Simulation summary

AlCr2SeCl5 (space group Cm) was studied in r²SCAN+rVV10, where its mean atomic volume equals 23 Å³/atom.

Fe2SiO4 (space group Pnma) was studied in r²SCAN+U, where its mean atomic volume equals 11 Å³/atom. Measurements on Fe2SiO4 (Pnma) find a volume of 11.01 Å³/atom (diffraction).

Within DFT-r2SCAN, LaAuGa (space group P-62m) (spin polarisation off) is found to have a mean atomic volume of 23 Å³/atom.

CuZnP2O7 (space group C2) was studied in DFT-r2SCAN, where its mean atomic volume equals 11 Å³/atom.

Within DFT-r2SCAN, CaCO2(SO4) (space group C2/c) is found to have a mean atomic volume of 15 Å³/atom.

Within DFT-r2SCAN, Rb2RuNbO6 (space group R-3) is found to have a mean atomic volume of 16 Å³/atom.

EuCu4P3 (space group P4/mmm) was studied in DFT-r2SCAN, where its mean atomic volume equals 15 Å³/atom. Experimentally, it has a volume of 15.31 Å³/atom (293 K, diffraction).

Within r²SCAN+U, LiFeCr4O8 (space group F-43m) is found to have a mean atomic volume of 10 Å³/atom.

Within DFT-PBEsol, Pb2ReO5 (space group Ibam) is found to have a mean atomic volume of 16 Å³/atom.

WSeS (space group R3m) was studied in rev-vdW-DF2, where its mean atomic volume equals 19 Å³/atom.

Within DFT-r2SCAN, V2CN (space group P4/mmm) is found to have a mean atomic volume of 9 Å³/atom.

Within DFT-PBE, AgGaSe2 (space group Pna21) is found to have a mean atomic volume of 26 Å³/atom. In experiments on AgGaSe2 (I-42d), the volume is 24.42 Å³/atom (diffraction).